Simulation summary

Ba3SrMg8 in R3m, Ca substituting for Mg (site 4 of 4), 1 in 32; r2SCAN meta-GGA; unit cell dimension a 6.601 Å; lattice parameter c 32.37 Å; average distance from the dopant site to its 6 nearest neighbors 3.419 Å; ΔV_atom/V_atom 1.334 %
BaSc2O4 in I4_1/amd, No. 141; r2SCAN meta-GGA; unit cell dimension a 6.678 Å; lattice parameter c 9.440 Å
Sc4Rh2CoNi in C2/m, No. 12; r2SCAN meta-GGA; unit cell dimension a 7.798 Å; lattice parameter b 4.489 Å; lattice parameter c 7.788 Å; density 6.513 g/cm3; mean nearest-neighbour distance 2.736 Å; Ni–neighbour distance averaged over the 14 closest atoms 2.938 Å
Cd3Hg2ZnS6 in P3m1, No. 156, I atom occupying a S lattice site (next to 4 Cd), 1-in-18 replacement; r2SCAN meta-GGA; unit cell dimension a 4.160 Å; lattice parameter c 20.42 Å; average distance from the dopant site to its 4 nearest neighbors 3.014 Å; ΔV_atom/V_atom 3.605 %
6H-BaTiO3, vanadium atom occupying a Ti lattice site (site 1 of 2), 1-in-6 replacement; r2SCAN meta-GGA; unit cell dimension a 5.719 Å; lattice parameter c 13.89 Å; ΔV_atom/V_atom -0.723 %
stannite Cu2ZnSiS4 in I-42m, No. 121, Te atom occupying a S lattice site, 1-in-16 replacement; r2SCAN meta-GGA; unit cell dimension a 5.272 Å; lattice parameter c 10.57 Å; average distance from the dopant site to its 4 nearest neighbors 2.523 Å; ΔV_atom/V_atom 2.656 %
Nb2Ge in I4/mcm, Zr substituting for Nb, 1 in 16; r2SCAN meta-GGA; unit cell dimension a 6.218 Å; lattice parameter c 5.335 Å; average distance from the dopant site to its 15 nearest neighbors 3.109 Å; ΔV_atom/V_atom 0.933 %
MnCoSe2 in P-4m2, No. 115; rVV10 (remark: doubtful); unit cell dimension a 3.766 Å; lattice parameter c 5.570 Å; density 5.712 g/cm3; mean nearest-neighbour distance 2.391 Å; average interlayer distance d 5.570 Å
Mg2ZrFeRh4 in P4/mmm, Ca substituting for Mg (site 2 of 2), 1 in 8; r2SCAN meta-GGA; unit cell dimension a 4.413 Å; lattice parameter c 6.256 Å; average distance from the dopant site to its 8 nearest neighbors 2.802 Å; ΔV_atom/V_atom 1.740 %
Al3B3P4As2 in Cm, Cd substituting for Al (site 1 of 3), 1 in 6; r2SCAN meta-GGA; unit cell dimension a 19.29 Å; lattice parameter b 3.535 Å; lattice parameter c 6.236 Å; average distance from the dopant site to its 4 nearest neighbors 2.488 Å; ΔV_atom/V_atom 0.699 %
Ba2ZnSn in Fm-3m, No. 225; DFT (PBEsol); unit cell dimension a 8.224 Å; density 5.478 g/cm3; mean nearest-neighbour distance 3.561 Å; shortest interatomic distance 3.561 Å
MnAl in Pm-3m, No. 221, Sn atom occupying a Mn lattice site, 1-in-16 replacement; r2SCAN meta-GGA; unit cell dimension a 3.054 Å; average distance from the dopant site to its 8 nearest neighbors 2.783 Å; ΔV_atom/V_atom 2.269 %
Fe2NiGa in I4/mmm, No. 139, Si atom occupying a Ga lattice site, 1-in-9 replacement; DFT (PBEsol); unit cell dimension a 3.468 Å; lattice parameter c 7.492 Å; average distance from the dopant site to its 12 nearest neighbors 2.490 Å; ΔV_atom/V_atom -0.589 %
cubic perovskite BaNbO3 in Pm-3m, No. 221, Ti atom occupying a Nb lattice site, with 12.5% titanium; r2SCAN meta-GGA; unit cell dimension a 4.087 Å; average distance from the dopant site to its 6 nearest neighbors 2.034 Å; ΔV_atom/V_atom -0.939 %
Y3PdAl3Si2, (10-10) film, about 12 Å thick (on the ordered crystal's own axes); DFT (PBEsol); unit cell dimension a 4.210 Å; lattice parameter b 6.834 Å; mean nearest-neighbour distance 2.706 Å; geometric thickness (center to center of the outermost atoms) 10.77 Å
Y2NCl3 in Pbcn, No. 60; r2SCAN meta-GGA; unit cell dimension a 12.83 Å; lattice parameter b 6.689 Å; lattice parameter c 6.115 Å [measured: a = 12.761, b = 6.676, c = 6.1 Å (on the paper's own axes)]
MoVS3Se in P1, Sb substituting for Mo (next to 4 S and 2 Se), 1 in 4; r2SCAN+D3(BJ); unit cell dimension a 3.265 Å; lattice parameter b 5.668 Å; lattice parameter c 12.65 Å; average distance from the dopant site to its 6 nearest neighbors 2.586 Å; ΔV_atom/V_atom 4.195 %
InAl5As6 in P1, No. 1; r2SCAN meta-GGA; unit cell dimension a 5.744 Å; lattice parameter b 7.033 Å; lattice parameter c 8.129 Å
Nb2Ir2In in P4/mbm, No. 127; r2SCAN meta-GGA; unit cell dimension a 7.707 Å; lattice parameter c 2.940 Å; density 13.03 g/cm3; mean nearest-neighbour distance 2.744 Å; shortest interatomic distance 2.694 Å
Ag2CuSnSe4 in I-42m, No. 121; r2SCAN meta-GGA; unit cell dimension a 5.705 Å; lattice parameter c 12.48 Å; density 5.835 g/cm3; mean nearest-neighbour distance 2.476 Å; shortest interatomic distance 2.399 Å
NbNi2 in Fd-3m, No. 227; r2SCAN meta-GGA; unit cell dimension a 6.732 Å
LaScCu2O4 in C2/m, No. 12; r2SCAN meta-GGA; unit cell dimension a 6.146 Å; lattice parameter b 3.549 Å; lattice parameter c 11.40 Å; density 5.006 g/cm3; mean nearest-neighbour distance 1.933 Å; La–neighbour distance averaged over the 6 closest atoms 2.371 Å
gamma-TiAl in P4/mmm, No. 123, Mo atom occupying a Ti lattice site, 1-in-16 replacement; r2SCAN meta-GGA; unit cell dimension a 2.803 Å; lattice parameter c 4.063 Å; average distance from the dopant site to its 12 nearest neighbors 2.809 Å; ΔV_atom/V_atom -0.559 %
Cs2AgF5 in P4/mmm, No. 123; r2SCAN meta-GGA (remark: doubtful: a missing or small moment may come from starting with too little spin, or none); unit cell dimension a 6.133 Å; lattice parameter c 4.751 Å